Experiment gives LiNi2Sn (Fm-3m) a = 5.963 Å (diffraction). Within PBE, Heusler LiNi2Sn is found to have a unit cell dimension a of 6.010 angstrom, a crystallographic density Dx of 7.438 g/cm3, a ⟨dNN⟩ of 2.602 angstrom, a minimum first-shell distance around Ni of 2.602 angstrom and a longest Ni bond length in the first coordination shell of 2.602 angstrom. Measurements on Na2SO4 (Fddd) find a = 5.868, b = 9.829, c = 12.302 Å (diffraction, on the paper's own axes). Measurements on unstrained Na2SO4 (thenardite, Fddd) find a density of 2.663 g/cm³ (at STP). thenardite (Na2SO4) (Fddd) (+4.5% biaxial strain in the (001) plane) was studied in PBEsol, where its unit cell dimension a equals 6.144 angstrom, its lattice constant b equals 10.24 angstrom, its c-axis length equals 12.11 angstrom, its crystallographic density Dx equals 2.477 g/cm3, its ⟨dNN⟩ equals 1.729 angstrom and its minimum first-shell distance around O equals 1.497 angstrom. In the lab, AuCu3 (Pm-3m) shows a = 3.753 Å (auricupride, synthetic). L12 AuCu3 (Pm-3m) was studied in r2SCAN, where its unit cell dimension a equals 3.738 angstrom, its crystallographic density Dx equals 12.33 g/cm3, its ⟨dNN⟩ equals 2.643 angstrom, its minimum first-shell distance around Au equals 2.643 angstrom and its longest Au bond length in the first coordination shell equals 2.643 angstrom. Within PBEsol, BaSrZrSnO6 (No. 216) is found to have a unit cell dimension a of 8.238 angstrom, a crystallographic density Dx of 6.308 g/cm3, a ⟨dNN⟩ of 2.226 angstrom, a minimum first-shell distance around O of 2.052 angstrom and a longest O bond length in the first coordination shell of 2.067 angstrom.